DFT-LDA run on ordered PtS₀.₅Se₁.₅ [Pm, #6], ordered, space group Pm, 33% unlike pairs finished: calculated band gap Eg = 0.00 eV
LAK run on ordered Zr₀.₅Ti₀.₅Si [Pmc2₁, #26] (remark: doubtful: it includes the strain energy of another functional's geometry) finished: enthalpy of formation = -0.77 eV/atom
DFT (PBE) run on Ni6BSi2 [P-62m] finished: mean atomic volume = 10.3 Å³/atom [experimental value: volume = 10.38 Å³/atom (diffraction)]
DFT-LDA run on GeSiN₂O [Cm, #8], -1.5% isotropic strain within the (001) plane finished: calculated minimum direct band gap = 3.893 eV
DFT (PBE) run on ordered Hf₀.₂₅Zr₀.₇₅O₂ [Pm, #6] (remark: doubtful: it includes the strain energy of another functional's geometry) finished: enthalpy of formation = -3.45 eV/atom
GW (G0W0@PBE) run on ZnTe [F-43m], -0.8% biaxial strain in the (001) plane finished: calculated minimum direct band gap = 2.287 eV [experimental value: unstrained ZnTe (cubic, F-43m): band gap = 2.26 eV (300 K)]
DFT (PBEsol) run on CsCl-type AlRh finished: theoretical density = 8.210 g/cm^3, average nearest-neighbor distance = 2.574 Å, a = 2.973 Å, mean bond length between the Rh site and its 8 nearest neighbours = 2.574 Å [experimental value: density = 8.1 g/cm³ (X-ray), a = 2.981 Å (B2)]
AM05 run on TaWN₂ [Pmm2, #25], +3% isotropic strain within the (010) plane finished: DOS near EF (about ±0.2 eV) = 0.441 states/eV per atom, average Fermi velocity = 4.793 10⁵ m/s
rev-vdW-DF2 run on Co₃Al [P-3m1, #164] finished: DOS near EF (about ±0.4 eV) = 1.039 states/eV per atom, maximum site-projected spin moment = 1.651 Bohr magnetons
PBE0@PBE run on In2Ga3AlAs6 [P1] finished: calculated band gap Eg = 1.53 eV
MACE-MPA-0 (machine-learned potential) run on Au4Cu2Pd3In3 [P3m1] finished: enthalpy of formation = 0.01 eV/atom
vdW-DF2 run on TiNiCu [I4mm, #107], -1% uniaxial strain parallel to [110] finished: mean atomic volume = 13.7 Å³/atom
DFT (PBEsol) run on Hf₄CN₃ [R-3m, #166], +3% uniaxial strain parallel to [0001] finished: DOS near EF (about ±0.2 eV) = 0.268 states/eV per atom, strain energy Es = 11.95 meV/atom, tension-positive uniaxial stress = 11.12 GPa
DFT-LDA run on NbSe2Br2 [C2/m], +3.6% biaxial strain in the (001) plane finished: electron effective mass m* = 0.53 m_0
r2SCAN meta-GGA run on ordered AlP₀.₄As₀.₄Sb₀.₂ [Imm2, #44] finished: enthalpy of formation = -0.56 eV/atom
CHGNet 0.3.0 (machine-learned potential) run on ordered W₀.₅Mo₀.₅O₃ [P4/mmm, #123] finished: mean atomic volume = 14.3 Å³/atom